Computed values

Cu4CoSn2S7 [C2] by r²SCAN+rVV10 (remark: not the ground state) → largest spin moment on one atom 2.290 μB
CdIn15Se16 [P3m1] by PBEsol+D3 (remark: doubtful: the moment doesn't fit the electron count, so bands are partly filled on this k-mesh) → largest spin moment on one atom 0.046 μB
KFeAgF6 [C2], neutral F vacancy (site 3 of 3), 27-atom cell by B3LYP → largest spin moment on one atom 4.156 μB
BaMoF6 [R-3m], (11-20) surface plane, film 3.7 angstroms in thickness by BEEF-vdW → largest spin moment on one atom 1.702 μB
CaFeOSe [Pnma] by PBEsol → largest spin moment on one atom 2.867 μB [measured: CaFeOSe (Cmc21): ordered moment = 3.52 μB (for Fe, 5 K, powder neutron diffraction)]
Ni5O8 [C2/m], neutral vacant Ni site (site 3 of 3), supercell size: 26 atoms by r2SCAN (remark: not the ground state) → largest spin moment on one atom 1.458 μB
monoclinic ZrO2 [P21/c], V substituting for Zr, 1 in 8 by SCAN (remark: doubtful: differences from other cells or methods may come from unequal k-meshes, smearings or other settings) → largest spin moment on one atom 0.991 μB
LaCmCl6 [P-6] by DD-r²SCANH → largest spin moment on one atom 6.590 μB